Computed values

At the r2SCAN level, triclinic S$_{10}$Ta$_4$Ti (P$\bar{1}$) shows a theoretical bandgap of 0.00 eV. As measured, Ti0.2Ta0.8S2 (alloy) has a band gap of 0 eV (a metal, no gap).
At the r2SCAN level, tetragonal Au$_5$RhZr$_2$ (P4mm) (treated as non-magnetic) shows a theoretical bandgap of 0.00 eV.
At the HSE06 level, orthorhombic Au$_2$MgO$_{16}$S$_4$ (Fdd2) shows a theoretical bandgap of 3.72 eV.
According to HSE06, rhombohedral Pm$_4$S$_5$Sr (R$\bar{3}$m) (remark: 4f levels left out) has a theoretical bandgap of 0.00 eV.
At the HSE06 level, Cs4SrSn3Se9 (R3) shows a theoretical bandgap of 2.62 eV.
At the HSE06 level, orthorhombic S$_4$SiSr$_2$ (Pnma) shows a theoretical bandgap of 4.15 eV. When S4SiSr2 (monoclinic P21/m) is measured, the band gap is 4.35 eV (powder, diffuse reflectance).
According to r2SCAN, triclinic O$_4$ScW (P$\bar{1}$) has a theoretical bandgap of 1.15 eV.
According to r2SCAN+rVV10, cubic La$_2$O$_7$Pd$_2$ (Fd$\bar{3}$m) has a theoretical bandgap of 0.81 eV.